First-principles data

| compound | space group | system | functional | volume [Å3/atom] | measured |
|---|---|---|---|---|---|
| CuF12FePt2 | #2 | uniaxially strained by -1.5% along [100] | DFT (PBEsol) | 12.6 | - |
| AuLiTe | #70 | - | DFT (PBE) | 26.9 | - |
| rock-salt ScC | Fm-3m | - | DFT (PBE) | 12.8 | - |
| gamma-Si3N4 | Fd-3m | at 3 GPa | PET-MAD-S 1.6 (machine-learned potential) | 8.2 | Si3N4 (P63/m) at ambient pressure: volume 10.42 Å³/atom (diffraction) |